Simulation summary

| compound | symmetry | theory | remark | energy of formation [eV/atom] | lab value |
|---|---|---|---|---|---|
| CdTlF₆ | P-1 | rVV10 | doubtful: it relaxed to a cell whose proportions differ from the given one's by over 8% | -1.71 | - |
| Ba₂Fe₂Rh₂SbAs₃ | C2 | hybrid DFT (HSE06) | - | -0.46 | - |
| Na2ZrO3 | C2/c | DFT (r2SCAN) | - | -2.72 | formation enthalpy = -1686 kJ/mol (powder, 298.15 K, hydrofluoric-acid solution calorimetry) |
| PbSn₂Te₂Se | C2 | PET-OMat-S (machine-learned potential) | - | -0.37 | - |
| ordered Ti₀.₅Zr₁.₅Ga | Fmm2 | MACE-MPA-0 (machine-learned potential) | - | -0.40 | - |
| AgNi₇ | P4/mmm | r2SCAN+rVV10 | - | 0.11 | - |
| MgBiSbF₈ | Cm | r2SCAN+D3(BJ) | - | -2.88 | - |
| Rb₂Li₂PtO₄ | C2/m | DFT (r2SCAN) | - | -1.45 | - |
| Nb₆Mo₄CoRu | I4/mmm | SCAN+rVV10 | doubtful: it includes the strain energy of another functional's geometry | -0.18 | - |
| Ti₃SnC | Pm-3m | DFT (r2SCAN) | - | -0.68 | - |
| RbZnAuS₂ | Cmme | vdW-DF-C09 | - | -0.89 | - |
| As₄Te₃ | R-3m | DFT (PBEsol) | - | 0.01 | - |
| Hf₂ZrTiS₈ | Pm | rVV10 | - | -1.62 | - |
| Ta₆C₃N | R3 | hybrid DFT (HSE06) | doubtful: it includes the strain energy of another functional's geometry | -0.81 | - |
| CsAgOsO4 | I-4 | DFT (r2SCAN) | - | -1.01 | - |
| Y2Cu3In | Cm | DFT (r2SCAN) | - | -0.33 | - |
| chalcopyrite CuGaS₂ | - | MACE-MPA-0 (machine-learned potential) | - | -0.59 | - |
| TiMoSi₂ | Immm | OFR2 | doubtful: it includes the strain energy of another functional's geometry | -0.32 | - |
| HfZrTi₈Mn₂ | P-1 | DFT (r2SCAN) | - | -0.02 | - |
| CuAl₅ | P4/mmm | MACE-MPA-0 (machine-learned potential) | - | -0.06 | - |
| half-Heusler VCoSn | - | DFT (r2SCAN) | - | -0.11 | - |
| La₂RuAgC | P4/mmm | hybrid DFT (HSE06) | doubtful: it includes the strain energy of another functional's geometry | -0.34 | - |
| NbTiAl₁₀ | P312 | DFT (r2SCAN) | - | -0.22 | - |
| Pd3CuIn2 | P4/mmm | MACE-MPA-0 (machine-learned potential) | - | -0.40 | - |
| ZrRhPdAl | F-43m | rev-vdW-DF2 | doubtful: it includes the strain energy of another functional's geometry | -0.83 | - |
| rhombohedral double perovskite Ba₂BiSbO₆ | - | SevenNet-0 (machine-learned potential) | - | -2.09 | - |
| In₅Al₃As₄Sb₄ | R3m | MS-PBEl | doubtful: it includes the strain energy of another functional's geometry | -0.21 | - |
| CdHg4Se3Te2 | Imm2 | r2SCAN+rVV10 | - | -0.27 | - |
| SrZnOTe | P6₃mc | DFT (PBEsol) | - | -1.65 | - |
| AuInAg2 | P4mm | r2SCAN+D3(BJ)-ATM | - | -0.08 | - |
| ScZn₃GaSe₆ | R3m | rVV10 | - | -0.83 | - |
| CaMgAu₂Sn | I-4m2 | SevenNet-0 (machine-learned potential) | - | -0.62 | - |